Calculated properties

## ReO3-type tungsten trioxide, (111) in-plane biaxial strain of +2.4%
r2SCAN results
remark: without LO-TO splitting
highest-frequency Γ mode without LO–TO splitting: 571 cm^-1

## copper nitride (Pm-3m), (001) in-plane biaxial strain of +0.75%
HSE06 results
remark: without LO-TO splitting
highest-frequency Γ mode without LO–TO splitting: 675 cm^-1
experimental value: Cu3N (cubic anti-ReO3, Pm-3m): highest zone-centre phonon 629.1 cm⁻¹ (film, FTIR reflectivity and transmissivity)

## ScZrLiZn (P4mm)
PBEsol results
remark: without LO-TO splitting
highest-frequency Γ mode without LO–TO splitting: 373 cm^-1

## ordered MnS0.8Se0.2 (Cm), in the unit cell of Cd5S4Se
r2SCAN results
remark: without LO-TO splitting
highest-frequency Γ mode without LO–TO splitting: 262 cm^-1

## CsAg2RhF6 (R-3), +1.6% uniaxial strain along [11-20], other dimensions held
r2SCAN results
remark: without LO-TO splitting
highest-frequency Γ mode without LO–TO splitting: 509 cm^-1

## carbon dioxide (C2), (001) in-plane biaxial strain of -3%
PBEsol results
remark: without LO-TO splitting
highest-frequency Γ mode without LO–TO splitting: 1329 cm^-1
experimental value: CO2 (alpha-CO2 (cubic), Pa-3): highest zone-centre phonon 2344 cm⁻¹ (film, 65 K, infrared transmission spectroscopy)

## ZrTiZn (P4/nmm)
HSE06 results
remark: without LO-TO splitting
highest-frequency Γ mode without LO–TO splitting: 291 cm^-1

## La3Bi2Se (Immm)
PET-OMAD-S (machine-learned potential) results
remark: without LO-TO splitting
highest-frequency Γ mode without LO–TO splitting: 154 cm^-1